Simulation summary

Within r2SCAN meta-GGA, Na$_{4}$GeS$_{4}$ in P-42$_{1}$c is found to have a magnetization M of 0.00 μB/atom.
Mn$_{4}$Fe$_{3}$S$_{8}$ in I-4m2 was studied in r2SCAN+rVV10, where its magnetization M equals 0.40 μB/atom.
Within r2SCAN meta-GGA, Be2SeI2 in I-4m2 is found to have a magnetization M of 0.00 μB/atom.
Within DFT (PBEsol), Rb$_{2}$KFeF$_{6}$ in P2$_{1}$/c is found to have a magnetization M of 0.00 μB/atom.
ThMoB4 in Cmmm was studied in r2SCAN meta-GGA, where its magnetization M equals 0.06 μB/atom.
Within r2SCAN+rVV10, Sb$_{2}$SeS$_{2}$ in P2$_{1}$ is found to have a magnetization M of 0.00 μB/atom.
Within r2SCAN+rVV10, Ba2SiS4 in Ama2 is found to have a magnetization M of 0.00 μB/atom.
Within DFT (PBE), Re$_{3}$S$_{4}$Br in P-1 is found to have a magnetization M of 0.00 μB/atom.
Cs$_{2}$Hg$_{3}$S$_{4}$ in Ibam was studied in DFT (PBE), where its magnetization M equals 0.00 μB/atom.
NaHoO$_{2}$ in R-3m was studied in HSE06 hybrid DFT (remark: 4f moments left out), where its magnetization M equals 0.00 μB/atom.
Within r2SCAN+rVV10, LiCoN in P21/c is found to have a magnetization M of 0.00 μB/atom.
Experiment gives SrFe0.5Co0.5O3 (alloy, Pm-3m) a saturation moment per atom of 0.604 μB. Within r2SCAN meta-GGA, Sr$_{2}$CoFeO$_{6}$ in I4/mmm is found to have a magnetization M of 0.70 μB/atom.
LiPt$_{6}$B in R-3 was studied in r2SCAN meta-GGA, where its magnetization M equals 0.00 μB/atom.
Within r2SCAN+rVV10, Li5AuBi2 in I-42d is found to have a magnetization M of 0.00 μB/atom.
LiMn2OF3 in I4mm was studied in r2SCAN+U, where its magnetization M equals 0.00 μB/atom.
Within r2SCAN meta-GGA, GeNb$_{2}$O$_{6}$ in Cc is found to have a magnetization M of 0.00 μB/atom.
Tl$_{2}$CoVCl$_{6}$ in Fm-3m was studied in r2SCAN+U, where its magnetization M equals 0.60 μB/atom.
ordered Sr$_{0.5}$Ca$_{0.5}$F$_{2}$ in Pmn2$_{1}$ was studied in r2SCAN meta-GGA, where its magnetization M equals 0.00 μB/atom.
Within r2SCAN+rVV10, NaSbSe2 in Cc is found to have a magnetization M of 0.00 μB/atom.
Sr3BrF5 in Cmcm was studied in DFT (PBE), where its magnetization M equals 0.00 μB/atom.
H-phase Ti$_{2}$AlN was studied in r2SCAN+rVV10, where its magnetization M equals 0.00 μB/atom.
Within r2SCAN+rVV10, CaTiO$_{2}$(OH)$_{2}$ in Fdd2 is found to have a magnetization M of 0.00 μB/atom.
Within r2SCAN+rVV10, Cs$_{4}$CoNiP$_{4}$ in C2/m is found to have a magnetization M of 0.00 μB/atom.
NiMn(OH)$_{6}$ in P1 was studied in r2SCAN+U+rVV10, where its magnetization M equals 0.36 μB/atom.
Within r2SCAN+rVV10, TiNbTe$_{4}$ in P2/m is found to have a magnetization M of 0.00 μB/atom.
Within r2SCAN meta-GGA, TiCrP in Pnma is found to have a magnetization M of 0.00 μB/atom.
YCoSn in F-43m was studied in r2SCAN meta-GGA (remark: the magnetic order is undecided), where its magnetization M equals 0.61 μB/atom.
Na3MnO4 in Pmn21 was studied in r2SCAN+U (remark: the magnetic order is undecided), where its magnetization M equals 0.25 μB/atom.
CsRbNiO$_{3}$ in Ama2 was studied in r2SCAN meta-GGA, where its magnetization M equals 0.00 μB/atom.
When TbCo12B6 (R-3m) is measured, the saturation moment per atom is 0.168 μB (4 K, at 2 T). TbCo12B6 in R-3m was studied in r2SCAN meta-GGA (remark: 4f moments left out), where its magnetization M equals 0.50 μB/atom.
Cs$_{2}$CaBrCl$_{3}$ in Cmcm was studied in HSEsol, where its magnetization M equals 0.00 μB/atom.
TiNb$_{2}$Sn in P4$_{2}$/mmc was studied in r2SCAN meta-GGA, where its magnetization M equals 0.32 μB/atom.